With PBE, we obtain for In8N5P3 (space group No. 156) a volume of 19.5 Å³/atom. Calculations on AlGa2InO6 (space group No. 8) (+3% [010] uniaxial strain, lateral dimensions fixed) with PBEsol (remark: doubtful) yield a hole mass (harmonic mean over directions) of 0.856 m_e. With GFN1-xTB (tight binding), we obtain for In3P2As (space group No. 156) a bulk modulus of 62 GPa. With PBE, we obtain for PtCu3Al4 (space group P4/mmm) a density of states within about 0.2 eV of the Fermi level of 0.259 states/eV per atom. With LAK, we obtain for AgCaGe (space group No. 189) (remark: doubtful: it includes the strain energy of another functional's geometry) an energy of formation of -0.32 eV/atom. Calculations on Mn2IrBa3O9 (space group No. 160) (biaxially strained by -1.5% in the (0001) plane) with RPBE yield a net moment of 0.05 μB/atom. With rev-vdW-DF2, we obtain for Pb3C2Ge (space group No. 156) a volume of 22.9 Å³/atom. Calculations on AlIn5N6 (space group No. 115) (biaxially strained by +2.25% in the (001) plane) with PET-OMAD-S (machine-learned potential) yield an energy relative to the unstrained cell of 6.122 meV/atom and a mean in-plane stress, positive in tension of 2.929 GPa. With PBEsol, we obtain for ScInN2 (space group P4/mmm) (+1% uniaxial strain along [110]) (remark: without LO-TO splitting) a top optical phonon of 512 cm-1. With LDA, we obtain for 24R-carborundum (space group No. 160) (at p = 1.5 GPa) a volume of 10.1 Å³/atom. In experiments on SiC (24-layer polytype, R3m) at ambient pressure, the volume is 10.37 Å³/atom (diffraction). Calculations on Fe3NiO (space group Pm-3m) with PBEsol yield a volume of 10.4 Å³/atom. With r2SCAN, we obtain for rock salt niobium(III) nitride a density of states within about 0.2 eV of the Fermi level of 0.460 states/eV per atom and a mean Fermi velocity of 8.560 10⁵ m/s.